{"compound": "Ga₂CaSe₂S₂", "space_group": "No. 166", "method": "r2SCAN+rVV10", "volume [Å³ per atom]": 24}
{"compound": "cubic Laves phase Rh₂Sr", "method": "DFT (r2SCAN)", "volume [Å³ per atom]": 19}
{"compound": "GaCr₂", "space_group": "No. 139", "method": "DFT (r2SCAN)", "volume [Å³ per atom]": 14}
{"compound": "MgTeO₄", "space_group": "No. 13", "method": "DFT (r2SCAN)", "volume [Å³ per atom]": 11}
{"compound": "KCuPO4·H2O", "space_group": "P21/c", "method": "r2SCAN+U", "volume [Å³ per atom]": 12, "experiment": "volume 11.99 Å³/atom (diffraction)"}
{"compound": "TaSc₃H₈", "space_group": "No. 139", "method": "DFT (r2SCAN)", "volume [Å³ per atom]": 8}
{"compound": "Mo₄Lu₂O₁₅", "space_group": "No. 14", "method": "DFT (r2SCAN)", "volume [Å³ per atom]": 15}
{"compound": "Ni₃O₄", "space_group": "No. 65", "method": "r2SCAN+U", "volume [Å³ per atom]": 10}
{"compound": "Ruddlesden-Popper Al₂La₂SrO₇", "space_group": "No. 139", "method": "DFT-PBEsol", "volume [Å³ per atom]": 12}
{"compound": "AlNa₃Te₃", "space_group": "No. 14", "method": "r2SCAN+rVV10", "volume [Å³ per atom]": 31, "experiment": "volume 31.50 Å³/atom (diffraction)"}
{"compound": "wurtzite CdS", "space_group": "P63mc", "method": "r2SCAN+rVV10", "volume [Å³ per atom]": 25, "experiment": "volume 25.12 Å³/atom (diffraction)"}
{"compound": "FeO", "space_group": "P-1", "method": "DFT (r2SCAN)", "volume [Å³ per atom]": 10, "experiment": "FeO (R-3m): volume 10.05 Å³/atom (10 K, diffraction)"}